When epsilon-molybdenum(VI) oxide is calculated with HSE06, the calculated Eg (direct) is 4.031 eV. Experimentally, MoO3 (orthorhombic alpha-MoO3, Pnma) has a smallest direct gap of 3.2 eV (nanostructure, diffuse reflectance spectroscopy).

We ran GGA-PBE on Al₃As₂Bi (space group P3m1) and found that its density is 4.591 g/cm³, its average nearest-neighbor distance is 2.529 Å, its lattice parameter a is 4.209 Å, its lattice constant c is 10.37 Å and its ⟨dNN⟩ (Bi site, 4-fold coordination) is 2.693 Å.

We ran LDA on TiSi (space group Cmmm) and found that its mean atomic volume is 14 Å3/atom.

When Cs (space group Im-3m) is calculated with SevenNet-l3i5 (machine-learned potential) (remark: doubtful: the result may have an error that comes from the set-up or the analysis), the mean atomic volume is 108 Å3/atom. As measured, it has a volume of 111.66 Å³/atom (78 K, diffraction).

We ran GGA-PBE on Si7Ge3Sn4 (space group R3m) (at 3 GPa) and found that its mean density of states in a window of roughly ±0.4 eV centred on EF is 0.127 states/eV per atom.

When PbTe (lead telluride) (space group P6₃/mmc) is calculated with B3PW91 (remark: doubtful: the gap is so narrow that the bands may be crossed or inverted), the calculated energy band gap is 0.1 eV. As measured, PbTe (cubic, Fm-3m) has a band gap of 0.31 eV (298 K).

When Cd₄GeS₆ (cadmium thiogermanate) (space group Cc) is calculated with GGA-PBEsol, the E_f is -0.6 eV atom⁻¹.

We ran PBE+rVV10L on ordered Ti₀.₅Zr₀.₅S₂ (space group P6̄m2) (remark: doubtful) and found that its mean density of states in a window of roughly ±0.2 eV centred on EF is 0.307 states/eV per atom.

We ran GGA-PBE on As₂K₂MnNa (space group Ibam) and found that its E_f is -0.4 eV atom⁻¹.

When zinc-blende boron phosphide is calculated with PET-OMAD-S (machine-learned potential), the mean atomic volume is 12 Å3/atom. In experiments on it, the volume is 11.77 Å³/atom (diffraction).

When PdPtSi₂ (space group Pmn2₁) (+1% biaxial strain in the (010) plane) is calculated with r²SCAN, the longest Pd–X distance (X = first-shell neighbor) is 2.957 Å and the lattice strain Δd/d0 of the (010) planes is -0.802 %.

When CCrP (space group R3̄m) (at 1 GPa) is calculated with vdW-DF-C09, the mean atomic volume is 11 Å3/atom.

When BiSbSeTe₂ (space group R3m) (at 6 GPa) is calculated with HSE06@PBE (remark: doubtful: the gap is so narrow that the bands may be crossed or inverted), the calculated Eg (direct) is 0.063 eV.

When a nanosheet of TiTe₂ (titanium ditelluride) is calculated with GGA-PBEsol, the E_f is -0.7 eV atom⁻¹.

When CaF₂ (calcium fluoride) (space group Fm3̄m) (+2.25% shear strain between [001] and [110]) is calculated with revPBE, the conduction-band effective mass is 0.56 m0.

When cubic BTO (space group Pm3̄m) (-0.5% uniaxial strain along [110]) is calculated with GLLB-SC, the conduction-band effective mass is 0.76 m0. Experimentally, unstrained BaTiO3 (phase not stated) has an electron mass of 10 m_e (smallest effective mass, slightly oxygen-deficient).

When Cl₂Cs₂F₄Zr (space group P4/mmm) is calculated with GGA-PBE (remark: without LO-TO splitting), the highest phonon wavenumber at q = 0 (without LO–TO splitting) is 580 cm-1.

When CoNiCu2 (space group Pmm2) (+2% uniaxial strain along [100], other dimensions held) is calculated with GGA-PBE, the average nearest-neighbor distance is 2.493 Å, the shortest Cu–neighbor distance in the first coordination shell is 2.504 Å and the longest Cu–X distance (X = first-shell neighbor) is 2.643 Å.

We ran GGA-PBE on Cu₇InO₄ (space group P2/m) and found that its mean atomic volume is 15 Å3/atom.

When HfO₄Sn (space group I4̄) is calculated with GGA-PBE (remark: doubtful), the directional harmonic mean hole mass ⟨1/mh*⟩⁻¹ is 4.707 m0.

We ran HSE06@PBE on CuPt-ordered GaP₀.₅As₀.₅ (space group R3m) and found that its calculated energy band gap is 1.5 eV. When GaP0.5As0.5 (alloy, F-43m) is measured, the band gap is 2.0 eV (300 K).

We ran r²SCAN on LaZn (space group Pm3̄m) and found that its mean atomic volume is 26 Å3/atom. Measurements on it find a volume of 26.37 Å³/atom (diffraction).

When Hf3Fe4Ge4 (space group Immm) is calculated with GGA-PBE, the magnetic moment is 0.5 μ_B/atom.

We ran GGA-PBEsol on kesterite CZTS (remark: doubtful: the gap is so narrow that the bands may be crossed or inverted) and found that its calculated energy band gap is 0.1 eV.

We ran revPBE on LaNiO₃ (space group R3̄c) and found that its E_f is -2.1 eV atom⁻¹.

When ordered Sn₀.₅Si₀.₅O₂ (space group Cmmm) (+1% biaxial strain in the (001) plane) is calculated with SevenNet-0 (machine-learned potential), the mean atomic volume is 10 Å3/atom.

We ran r²SCAN on Bi₂CoMnV₂ (space group R3m) and found that its mean atomic volume is 17 Å3/atom.

We ran PET-OMAD-S (machine-learned potential) on AlTaO₄ (aluminum tantalate) (space group Cmmm) (+1.8% shear strain between [100] and [001]) (remark: without LO-TO splitting) and found that its highest phonon wavenumber at q = 0 (without LO–TO splitting) is 831 cm-1.

We ran PET-MAD-S 1.6 (machine-learned potential) on AlF₂P₂Sb (space group P2/m) (remark: without LO-TO splitting) and found that its highest phonon wavenumber at q = 0 (without LO–TO splitting) is 492 cm-1.

When P2Se (space group I41/amd) is calculated with GGA-PBEsol, the mean density of states in a window of roughly ±0.2 eV centred on EF is 0.361 states/eV per atom.

When Pb2TiHfO6 (space group P4/mmm) is calculated with GGA-PBEsol, the directional harmonic mean hole mass ⟨1/mh*⟩⁻¹ is 0.439 m0.

When a nanosheet of SnO (tin monoxide) (+2.25% uniaxial strain in its plane, at right angles to a shortest lattice vector, other dimensions held) is calculated with GGA-PBE, the average nearest-neighbor distance is 2.261 Å, the height difference Δz between the highest and lowest atoms is 2.330 Å, the shortest O–neighbor distance in the first coordination shell is 2.261 Å and the longest O–X distance (X = first-shell neighbor) is 2.276 Å.